DFT results

Calculations on orthorhombic ZnHgSTe (space group Pmm2) (+0.8% biaxial strain in the (001) plane) with DFT-PBE (remark: without LO-TO splitting) yield a top zone-centre optical mode of 221 cm-1.

Calculations on rhombohedral In2Ni3PBr (space group R3m) (-2% biaxial strain in the (0001) plane) with DFT-PBEsol yield a cell length a of 5.254 Å, a unit cell dimension c of 14.00 Å, a ρ of 7.692 g/cm3, an average nearest-neighbor distance ⟨dNN⟩ of 2.325 Å, a minimum first-shell coordination distance d_min of Br of 2.361 Å and a longest center-to-vertex distance in the Br coordination polyhedron of 2.361 Å.

With optB88-vdW, we obtain for orthorhombic PdRuGe2 (space group Pmc21) a mean atomic volume of 15.9 Å³/atom.

With rev-vdW-DF2, we obtain for Cd2Bi2Te5 (space group P-3m1) (remark: doubtful) a density of states within about 0.2 eV of the Fermi energy of 0.092 states/eV per atom.

Calculations on cubic BST 50/50 (space group Fm-3m) with DFT-PBE yield a cell length a of 7.969 Å, a ρ of 5.468 g/cm3, an average nearest-neighbor distance ⟨dNN⟩ of 2.157 Å, a minimum first-shell coordination distance d_min of Ba of 2.818 Å and a longest center-to-vertex distance in the Ba coordination polyhedron of 2.818 Å.

Calculations on monoclinic WSnO5 (space group Pm) (+3.6% shear strain between [100] and [010]) with DFT (LDA) (remark: doubtful: the cells may differ in a second way, such as a distortion that only some of them made, so their differences needn't come from the stated change) yield a calculated lowest direct band-gap energy E_dir of 1.102 eV.

Calculations on a sheet of Ge2SSe with DFT-PBEsol yield a calculated lowest direct band-gap energy E_dir of 1.049 eV.

Calculations on cubic indium monoiodide (space group Fm-3m) with PET-OMAD-S (machine-learned potential) yield a mean atomic volume of 39.0 Å³/atom. Experimentally, InI (Cmcm) has a volume of 37.20 Å³/atom (diffraction).

Calculations on orthorhombic GaB3N2P2 (space group Amm2) with DFT-PBEsol yield a mean atomic volume of 10.3 Å³/atom.

With DFT-PBE, we obtain for cubic Ni20Ta3B6 (space group Fm-3m) a mean atomic volume of 10.2 Å³/atom.

Calculations on 1T-SnSe2 (space group P-3m1) (+1% uniaxial strain along [1-100]) with PBE+D3(BJ) yield a lowest ω_opt(Γ) (< 0 if imaginary) of 124.5 cm-1.

Calculations on rhombohedral lanthanum aluminium oxide (+2.4% uniaxial strain along [1-100], other dimensions held) with DFT (LDA) (remark: without LO-TO splitting) yield a top zone-centre optical mode of 747 cm-1.

With DFT-PBEsol, we obtain for rhombohedral NiCo3Ru3 (space group R3m) (+1.5% uniaxial strain along [0001]) a net magnetization of 0.67 μB/atom.

With DFT-PBEsol, we obtain for orthorhombic NbScSi2 (space group Pmn21) (+2.4% biaxial strain in the (010) plane) a lowest ω_opt(Γ) (< 0 if imaginary) of 145.8 cm-1.

With PET-OMAD-S+D3(BJ) (machine-learned potential), we obtain for monoclinic Ga6P4SbAs (space group Cm) a mean atomic volume of 21.1 Å³/atom.

Calculations on hexagonal boron nitride (+3.6% uniaxial strain along [1-100]) with GW (G₀W₀@PBE) yield a calculated lowest direct band-gap energy E_dir of 4.912 eV. When BN (hexagonal (layered), P63/mmc) is measured, the smallest direct gap is 6.42 eV (film, 300 K, photocurrent excitation spectroscopy).